{"formula": "monoclinic copper palladium oxide (CuPd4O5)", "sg": "C2/c", "xc": "r2SCAN+U", "volume per atom [Å3/atom]": 12}
{"formula": "brannerite-type magnesium metavanadate", "xc": "DFT-HSE06", "calculated band gap [eV]": 4.1}
{"formula": "K2TeSe2", "sg": "Cmc21", "xc": "DD-r2SCANH with spin-orbit coupling", "minimum direct energy gap less the fundamental gap with the dielectric-dependent hybrid DD-r²SCANH [eV]": 0.15}
{"formula": "Ba2La2MgTi3O12", "sg": "R-3", "case": "(10-14) surface", "xc": "DFT-r2SCAN", "surface energy [J/m²]": 1.2}
{"formula": "tetragonal Os-Ga compound OsGa2", "sg": "I4/mmm", "xc": "Boltzmann transport in two models of scattering (r2SCAN's bands fitted to HSE06's, with spin-orbit coupling)", "two-signed thermoelectric power at T = 600 K [μV K⁻¹]": -187}
{"formula": "orthorhombic carbon", "sg": "Immm", "xc": "an optimally tuned hybrid", "calculated band gap [eV]": 1.8, "observed": "C (diamond, Fd-3m): band gap 5.5 eV"}
{"formula": "delafossite LaCuO2", "sg": "R-3m", "xc": "DFT-r2SCAN", "calculated band gap [eV]": 2.7}
{"formula": "BaAg2P4", "sg": "Fddd", "xc": "r2SCAN+rVV10", "bulk modulus K [GPa]": 69}